SnGeSi (space group P3̄m1), +5.4% [112̄0]/[11̄00] shear strain
functional: HSE06
remark: without LO-TO splitting
top zone-centre optical mode: 440 1/cm

Cr-Ir compound CrIr₂ (space group Fmmm)
functional: PBEsol
remark: doubtful: it relaxed to a cell whose proportions differ from the given one's by over 8%
vt (polycrystal): 3.333 km/s
Debye temperature (elastic): 467.1 K

Li₂YO₆I (space group R3̄), at 16 GPa
functional: mBEEF
V/N: 10.3 Å3/atom

Rh-Cd compound Rh₅Cd (space group P4/mmm), uniaxially strained by +2.4% along [110], zero transverse strain
functional: TASK
electronic density of states near the Fermi level (within about 0.2 eV): 1.287 states/eV per atom

Cu2SiS3 (space group Imm2)
functional: HISS
calculated bandgap: 1.69 eV
lab value: Cu2SiS3 (Cc): band gap = 2.56 eV (powder)

TaW₂MoP₄ (tantalum tungsten molybdenum phosphide) (space group P3m1)
functional: r2SCAN
lattice parameter a: 3.253 Å
cell parameter along the c axis: 12.88 Å
volumetric mass density: 10.81 g cm⁻³
average distance from each atom to its closest neighbor: 2.466 Å

Sn₃Ge₃N₈ (space group R3̄m)
functional: r2SCAN
lowest ω_opt(Γ) (< 0 if imaginary): 134.1 1/cm
Tr(κL)/3 at 300 K: 30.21 W m-1 K-1
lattice thermal conductivity κ⊥ (normal to c) at 300 K: 27.55 W m-1 K-1
c-axis κ_lat at 300 K: 35.54 W m-1 K-1
orientation-averaged phonon thermal conductivity at 300 K for isotopically pure material: 31.64 W m-1 K-1

Co-Al compound CoAl₄ (space group R3̄m)
functional: PBEsol
C13: 76.27 GPa
C33: 164.9 GPa
C44: 56.45 GPa
maximum site-projected spin moment: 0.582 μB
Poisson's ratio (Hill): 0.280
polycrystalline longitudinal sound velocity: 6.765 km/s

Ti₂Nb₂C₃N (space group Cmmm)
functional: AM05
electronic density of states near the Fermi level (within about 0.2 eV): 0.331 states/eV per atom

lead indium tantalate (space group P4/mmm)
functional: PBEsol
remark: doubtful
harmonic mean of the directional hole effective masses: 0.681 m0

Li₃ClBr₂ (space group Imm2)
functional: r2SCAN+SOC
V/N: 23.4 Å3/atom

RbSnAlF₆ (rubidium tin aluminum fluoride) (space group P1), fixed CsSnAlF₆ cell
functional: SG4
calculated bandgap: 4.47 eV

Fr₂Ag₂TiTe₄ (francium silver titanium telluride) (space group C222)
functional: r2SCAN
ΔEf: -0.86 eV per atom

EuRhSi (space group P4/nmm)
functional: HSE06
remark: doubtful: it relaxed to a cell whose proportions differ from the given one's by over 8%
magnetic moment per atom: 2.46 μB per atom

Hf-Ti-Zn-In compound HfTiZnIn (space group P4mm), +2.4% biaxial strain in (001), no Poisson relaxation
functional: rev-vdW-DF2
electronic density of states near the Fermi level (within about 0.2 eV): 1.087 states/eV per atom
mean Fermi velocity ⟨vF⟩: 2.308 10⁵ m/s
strain-induced change in total energy: 15.69 meV/atom
average in-plane normal stress (+ tensile, − compressive): 4.932 GPa

Ru-Pt-Ni compound Ru₂PtNi (space group Pmm2)
functional: HSE12s+SOC
electronic density of states near the Fermi level (within about 0.2 eV): 0.751 states/eV per atom
mean Fermi velocity ⟨vF⟩: 4.589 10⁵ m/s

Zr₂SnS₂Se₄ (space group P3m1), uniaxially strained by +2.4% along [112̄0], zero transverse strain
functional: HISS
calculated bandgap: 1.25 eV

HgSbP (space group P3m1)
functional: sX-LDA
electronic density of states near the Fermi level (within about 0.2 eV): 0.167 states/eV per atom
mean Fermi velocity ⟨vF⟩: 5.767 10⁵ m/s

Ba₂RuH₆ (barium ruthenium hydride) (space group Fm3̄m)
functional: PBEsol
remark: without LO-TO splitting
top zone-centre optical mode: 1733 1/cm

Fe-Pt compound FePt₃ (space group I4/mmm)
functional: OFR2
magnetic moment per atom: 0.98 μB per atom
lab value: Fe0.25Pt0.75 (alloy, Fm-3m): saturation moment per atom = 0.94 μB (4.2 K, magnetization)

paraelectric barium monoaluminate
functional: r2SCAN
average high-frequency dielectric constant: 2.856
n_avg (long-wavelength limit, mean over directions): 1.690
signed birefringence (nε − nω): 0.010
lab value: BaAl2O4 (P63): refractive index = 1.683 (at 589 nm)

ZnSnSbBi (space group R3m)
functional: r2SCAN
electronic density of states near the Fermi level (within about 0.2 eV): 0.162 states/eV per atom
mean Fermi velocity ⟨vF⟩: 5.484 10⁵ m/s

NaAg₃Cl₂I₂ (space group C2)
functional: SG4
calculated direct band gap: 1.731 eV

sulphur hexafluoride (space group Im3̄m), at 8 GPa
functional: HSE06+BSE
binding energy of the lowest Q = 0 exciton: 4.004 eV
spectral position of the lowest-energy bright exciton: 7.450 eV
index of refraction n at a wavelength of 589 nm accounting for electron-hole attraction: 1.456

CuAl2-type Ta₂Ni
functional: r2SCAN
V/N: 15.5 Å3/atom
lab value: volume = 15.55 Å³/atom (diffraction)

Mg₂ZnCdPt₂O₈ (space group Imm2), uniaxially strained by +1% along [010], zero transverse strain
functional: PBEsol
remark: without LO-TO splitting
top zone-centre optical mode: 658 1/cm

cesium platinide (space group Fm3̄m)
functional: PBEsol
V/N: 42.0 Å3/atom

Ti₂InB₂ (titanium indium boride) (space group Cmmm)
functional: r2SCAN
ρ(300 K): 22.6 μΩ-cm

Zr₂S₃Te (space group P3m1), fixed Pt₂S₃Te cell
functional: r2SCAN+D3(BJ)
electronic density of states near the Fermi level (within about 0.2 eV): 0.189 states/eV per atom

thallium(III) selenide (space group C2/c)
functional: r2SCAN
ΔEf: -0.10 eV per atom

tetragonal molybdenum digermanide, -0.8% uniaxial deformation along [001]
functional: SevenNet-0 (machine-learned potential)
remark: without LO-TO splitting
top zone-centre optical mode: 215 1/cm

Mo-Pd compound MoPd₄ (space group I4/m), (001) biaxial strain, ε = +2%
functional: HSE06
lowest ω_opt(Γ) (< 0 if imaginary): 137.9 1/cm